How well do first-principles methods describe C9H10ClF2NPd (P-1)?

### Volume
| source | value | notes |
|---|---|---|
| r²SCAN+rVV10 | 9.9 Å³/atom | calculated |
| expt. | 10.46 Å³/atom | 110 K, diffraction |